PBEsol+U+D3(BJ)-ATM gives O8 Zn6 Zr1 [#225] a bulk modulus B_0 of 157 GPa.
DFT (PBEsol) predicts that In1 S1 Y2 [#166] has a bulk modulus B_0 of 74 GPa.
DFT (PBEsol) gives Ga1 In1 S1 Te2 [#9] a bulk modulus B_0 of 22 GPa.
DFT (PBEsol) predicts that K2 Mg2 S4 Sr1 [#12] has a bulk modulus B_0 of 25 GPa.
hybrid DFT (HSE06) predicts that Ca1 Pt2 Y1 [#123] has a bulk modulus B_0 of 80 GPa.
MACE-MPA-0 (machine-learned potential) predicts that Ga1 In1 N3 Sc1 [#156] has a bulk modulus B_0 of 187 GPa.
SevenNet-0 (machine-learned potential) gives CsRb3TeSe [I212121] a bulk modulus B_0 of 12 GPa.
DFT (PBEsol) gives P4 Sc3 Y4 Zr1 [#12] a bulk modulus B_0 of 95 GPa.
DFT (PBEsol) gives Cu2 Ge1 La2 Si1 [#99] a bulk modulus B_0 of 66 GPa.
BEEF-vdW predicts that Cd1 Mg2 Sn1 Te4 [#10] has a bulk modulus B_0 of 41 GPa.
PET-OMat-S (machine-learned potential) gives AgAl4Si [P4/mmm] a bulk modulus B_0 of 78 GPa.
DFT (PBEsol) gives La1 Mg1 P2 Pt2 [#164] a bulk modulus B_0 of 114 GPa.
SevenNet-0 (machine-learned potential) predicts that SrLaAg2Ga2 [P-3m1] has a bulk modulus B_0 of 43 GPa.
SevenNet-l3i5 (machine-learned potential) predicts that Ca4 Se5 Zn1 [#119] has a bulk modulus B_0 of 37 GPa.
PET-MAD-S 1.6 (machine-learned potential) gives As7 B8 P1 [#156] a bulk modulus B_0 of 135 GPa.
PET-OMat-S (machine-learned potential) gives Ge2 P1 V6 [#189] a bulk modulus B_0 of 173 GPa.
PET-OMat-S (machine-learned potential) gives Al1 Co1 F6 [#148] a bulk modulus B_0 of 34 GPa.
DFT (PBEsol) predicts that Al3 Ga2 P3 Sb2 [#44] has a bulk modulus B_0 of 69 GPa.
DFT (r2SCAN) gives As1 Se1 Y2 [#59] a bulk modulus B_0 of 81 GPa.
DFT (r2SCAN) predicts that SiO2 [C2221] (at 4 GPa) has a bulk modulus B_0 of 41 GPa. Experiment gives SiO2 (rutile type, P42/mnm) at ambient pressure a bulk modulus of 313 GPa (single crystal, single-crystal XRD compression).
DFT (PBEsol) predicts that K1 Sc1 Se1 Te1 [#160] has a bulk modulus B_0 of 38 GPa.
DFT-LDA predicts that Au3 Ti1 [#221] has a bulk modulus B_0 of 175 GPa.
SevenNet-l3i5 (machine-learned potential) predicts that Cd2 Rh3 Sb1 [#164] (remark: doubtful: the cell is unstable against strain in DFT) has a bulk modulus B_0 of 158 GPa.
SevenNet-0 (machine-learned potential) gives ZrV2TaN4 [P2/m] a bulk modulus B_0 of 259 GPa.
MACE-MPA-0 (machine-learned potential) predicts that Ag1 Cu4 In1 [#65] has a bulk modulus B_0 of 108 GPa.
SevenNet-0 (machine-learned potential) gives Nb1 Ta1 V1 [#74] a bulk modulus B_0 of 172 GPa.
hybrid DFT (HSE06) gives Nb2Ir3 [Immm] a bulk modulus B_0 of 295 GPa.
SevenNet-0 (machine-learned potential) gives Al2 Mo5 V1 [#115] a bulk modulus B_0 of 218 GPa.
DFT (PBEsol) predicts that Al2 As2 Ga2 P1 Sb1 [#3] has a bulk modulus B_0 of 68 GPa.
DFT (PBEsol) gives Ba1 Cu1 Ga1 Zn2 [#44] a bulk modulus B_0 of 55 GPa.
hybrid DFT (HSE06) gives ScNi4Al [Cmmm] a bulk modulus B_0 of 157 GPa.
PET-OMat-S (machine-learned potential) gives Ga1 Ni1 Pt1 Zr1 [#187] a bulk modulus B_0 of 158 GPa.